Within TM, the (100) surface of InGa4As2Sb3 [I-4m2] (4.3 Å film) (remark: doubtful: it includes the strain energy of another functional's geometry) is found to have a surface energy of 0.5 J/m2.
A neutral As vacancy (site 1 of 6) in InAl3PAs3 [Pm] (32-atom cell) was studied in HSE06 hybrid DFT (remark: doubtful), where its net spin moment of the cell equals 0.000 μB and its largest spin moment on one atom equals 0.000 μB.
ordered Mg0.8Zn0.2Cu [P4/mmm] was studied in r2SCAN meta-GGA, where its calculated band gap equals 0.0 eV.
Within HSE06 hybrid DFT, CuNi2Co2 [P-3m1] (remark: doubtful: it includes the strain energy of another functional's geometry) is found to have a formation energy of 0.0 eV/atom.
Within r2SCAN+rVV10, neutral Sn_{Cd} (site 2 of 2) in SnCd3Se4 [P4/mmm] (32-atom supercell) is found to have a density of states within about 0.4 eV of the Fermi level of 0.152 states/eV per atom.
Within DFT (PBEsol), O substituting for N (site 2 of 4) in Hf2Ti3CN4 [I4mm] (1 in 20) is found to have a density of states within about 0.4 eV of the Fermi level of 0.362 states/eV per atom.
Ag substituting for Pd in MgScPd4Ga2 [P4/mmm] (1 in 16) was studied in HSE06 hybrid DFT, where its density of states within about 0.4 eV of the Fermi level equals 0.349 states/eV per atom.
Within r2SCAN meta-GGA, Al6Cu [Fmmm] is found to have a volume of 15 Å³/atom.
A (100)-oriented surface of RuMnBaP2 [I-4m2] (5.8 Å slab) was studied in rMS-RPBEl, where its density of states within about 0.2 eV of the Fermi level equals 0.611 states/eV per atom, its spin polarisation near the Fermi level equals -34.09 % and its largest spin moment on one atom equals 3.304 μB.
Within SevenNet-0 (machine-learned potential), GaHg2CuTe4 [I-42m] is found to have an elastic constant C44 of 16.38 GPa, a highest zone-centre vibration of the computed cell of 173.1 cm⁻¹, a Poisson's ratio (Hill average) of 0.371, a longitudinal speed of sound in a polycrystal of 2.879 km/s, a transverse speed of sound in a polycrystal of 1.304 km/s and an elastic Debye temperature of 137.6 K.
ZnIn2SiO6 [R-3] was studied in DD-RSH-CAM, where its calculated widest gap near the Fermi level equals 4.480 eV and its calculated gap between filled and empty levels equals 4.480 eV.
Zn4Pd2Ba3 [C2/m] was studied in r2SCAN+rVV10, where its density of states within about 0.4 eV of the Fermi level equals 0.615 states/eV per atom.
Within r2SCAN meta-GGA, Mg3CaC6 [Pm] is found to have a volume of 14 Å³/atom.
A (001)-oriented surface of Nb10Ta [C2/m] (14.1 Å slab) was studied in HSE12s, where its work function equals 3.6 eV.
A neutral N vacancy (next to 1 Ti and 5 Zr) in Zr3TiN4 [Cmmm] (32-atom cell) was studied in DFT-LDA, where its density of states within about 0.4 eV of the Fermi level equals 0.375 states/eV per atom.
As_{Se} (site 3 of 3) in antimony selenide [P21/m] (1/24 substitution) was studied in r2SCAN-L (remark: doubtful: it includes the strain energy of another functional's geometry), where its substitution energy equals 0.8 eV.
Within DFT (PBEsol), a nanosheet of Bi2Sb2S3Se3 is found to have a calculated widest gap near the Fermi level of 0.919 eV and a calculated gap between filled and empty levels of 0.919 eV.
TiZrHfCo6Si6 [Fmm2] was studied in r2SCAN meta-GGA, where its density equals 7.162 g/cm³, its mean distance to the nearest neighbour equals 2.337 Å, its lattice constant a equals 5.211 Å, its lattice constant b equals 9.567 Å, its lattice constant c equals 15.62 Å and its mean distance from Zr to its 16 nearest neighbours equals 2.942 Å.
Within DFT (PBEsol), NiFe5 [C2/m] (remark: not the ground state) is found to have a lattice constant a of 4.180 Å, a lattice constant b of 7.256 Å, a lattice constant c of 4.189 Å, a density of 9.347 g/cm³, a mean distance to the nearest neighbour of 2.391 Å and a β of the conventional cell of 109.1 °.
HgAg2SiSe2Te2 [Aem2] was studied in r2SCAN meta-GGA, where its formation energy equals -0.2 eV/atom.
Co_{Li} in ZnLiNaO2 [C2/m] (1/6 substitution) was studied in r2SCAN meta-GGA, where its lattice constant a equals 11.46 Å, its lattice constant b equals 3.149 Å, its lattice constant c equals 6.902 Å, its mean distance from the doped site to its 4 nearest neighbours equals 2.090 Å and its change in volume per atom equals 3.671 %.
Neutral antisite vanadium on the Co sublattice in VCoS3 [P21/m] (30-atom supercell) was studied in r2SCAN meta-GGA (remark: doubtful), where its density of states within about 0.4 eV of the Fermi level equals 0.402 states/eV per atom, its spin polarisation near the Fermi level equals 39.25 %, its net spin moment of the cell equals 8.006 μB and its largest spin moment on one atom equals 1.690 μB.
Within r2SCAN+D3(BJ), Ga_{Sb} in Cu3SbSe4 [I-42m] (1/4 substitution) is found to have a substitution energy of -1.5 eV.
Within DFT (PBEsol), neutral Sc_{Al} (6-fold site) in Al5CoSc3 [Amm2] (36-atom supercell) is found to have a density of states within about 0.4 eV of the Fermi level of 0.575 states/eV per atom.
Within DFT-LDA, copper germanium sulfide [Cmc21] (remark: doubtful: it includes the strain energy of another functional's geometry) is found to have a formation energy of -0.4 eV/atom. Experiment gives Cu2GeS3 (Cc) a formation enthalpy of -213.7 kJ/mol (298 K, EMF with Cu4RbCl3I2 solid electrolyte).
Within DFT (PBEsol), a (101)-oriented surface of AlZr4As [P4/mcc] (6.3 Å slab) is found to have a density of states within about 0.2 eV of the Fermi level of 1.149 states/eV per atom.
Within DFT (PBEsol), a (100)-oriented surface of Ni2PdTi2 [P4/mbm] (10.1 Å slab) is found to have a density of states within about 0.2 eV of the Fermi level of 0.821 states/eV per atom.
Rh_{Ta} in cubic perovskite potassium tantalate (1/8 substitution) was studied in LAK, where its net spin moment of the cell equals 2 μB and its largest spin moment on one atom equals 0.937 μB.
Within PET-OMAD-S (machine-learned potential), Al2Zn2Sr [I4/mmm] is found to have a lowest optical phonon at the zone centre (negative if imaginary) of 117.5 cm⁻¹.
Within HSEsol, a (110)-oriented surface of TaMg2N3 [C2/c] (5.0 Å slab) is found to have a calculated smallest direct gap of 2.875 eV.
A (110)-oriented surface of Ni2PtCo2 [I4/mmm] (7.3 Å slab) was studied in DFT (PBEsol), where its surface energy equals 2.5 J/m2.
Within mBEEF, TaSiP [P4/nmm] is found to have a density of states within about 0.2 eV of the Fermi level of 0.211 states/eV per atom.